Q: What does SCAN give for Hf2SSe2Te [P3m1] (+2.4% (0001) biaxial strain)?
A: The near-Fermi-level density of states (DOS, window half-width ≈ 0.2 eV) is 0.115 states/eV per atom.

Q: What does PBE give for DyFe3BC2 [P63mc]?
A: The volume per atom is 11.3 Å^3/atom.

Q: What does PBE give for YSc2In2N5 [R3m] (-3% biaxial strain in the (0001) plane)?
A: The cell length a is 3.229 angstrom, the lattice parameter c is 40.54 angstrom, the crystallographic density D_x is 6.513 g/cc, the avg. NN distance r_NN is 2.279 angstrom, the minimum first-shell coordination distance d_min of Sc is 2.239 angstrom and the longest Sc bond length in the first coordination shell is 2.283 angstrom.

Task: estimate the PBE result for Sc2Al3BN6 [P3m1] (at the lattice parameters of Ga2Al3BN6).
Answer: hole conductivity effective mass (directional harmonic mean) 1.093 m₀

Q: What does PBE give for MoC [P6_3/mmc]?
A: The near-Fermi-level density of states (DOS, window half-width ≈ 0.2 eV) is 0.380 states/eV per atom and the average electron speed at the Fermi level is 3.594 10⁵ m/s.

Q: What does HSE06 give for zinc-blende AgI?
A: The calculated band-gap energy is 2.05 eV.
Measurements on AgI (F-43m) find a band gap of 2.82 eV (sphalerite, 300 K, direct).

Task: estimate the PBEsol result for TaSF2 [P4/mmm].
Answer: cell length a 4.050 angstrom, lattice parameter c 4.666 angstrom, crystallographic density D_x 5.445 g/cc, avg. NN distance r_NN 2.102 angstrom, minimum first-shell coordination distance d_min of S 2.333 angstrom and longest S bond length in the first coordination shell 2.333 angstrom

Q: What does PBEsol give for HfZrS4 [P-4m2]?
A: The crystallographic density D_x is 5.552 g/cc, the avg. NN distance r_NN is 2.524 angstrom, the cell length a is 4.347 angstrom, the lattice parameter c is 6.299 angstrom and the mean S-site bond distance (CN = 2) is 2.524 angstrom.

Q: What does r2SCAN+D3(BJ) give for a 2D form of BiSbSeTe2 (remark: doubtful)?
A: The ionisation energy is 5.14 eV.

Q: What does RPBE give for cubic perovskite CsHgF3 (+2.4% biaxial strain parallel to (001), zero out-of-plane strain)?
A: The average in-plane normal stress (+ tensile, − compressive) is 1.841 GPa.

Task: estimate the HSE06@PBE result for h-BN (+3% biaxial strain parallel to (0001), zero out-of-plane strain).
Answer: calculated band-gap energy 4.53 eV
Measurements on unstrained BN (hexagonal, P63/mmc) find a band gap of 5.9 eV (direct).

Task: estimate the LDA result for CdHgTe2 [P3m1] (P3m1 order with 12% unlike pairs).
Answer: calculated band-gap energy 0.00 eV

Task: estimate the PBE+D3(BJ) result for CdSn2ZnO4 [I4mm] (on the lattice of MgSn2ZnO4).
Answer: calculated direct band gap 0.729 eV

Q: What does PBEsol give for Ta2O5 [Cm]?
A: The calculated direct band gap is 3.139 eV.
Experimentally, Ta2O5 (Amm2) has a band gap of 4.0 eV (powder, diffuse reflectance).

Q: What does PBE0@PBE give for ZnSiN2 [P3m1]?
A: The calculated band-gap energy is 2.93 eV.

Task: estimate the PBEsol result for CuPt-ordered In2AsSb [R3m] (-0.5% (10-10) biaxial strain).
Answer: lattice parameter c 21.77 angstrom, crystallographic density D_x 5.667 g/cc, avg. NN distance r_NN 2.680 angstrom, minimum first-shell coordination distance d_min of In 2.630 angstrom, longest In bond length in the first coordination shell 2.814 angstrom and strain perpendicular to the (10-10) plane 0.406 %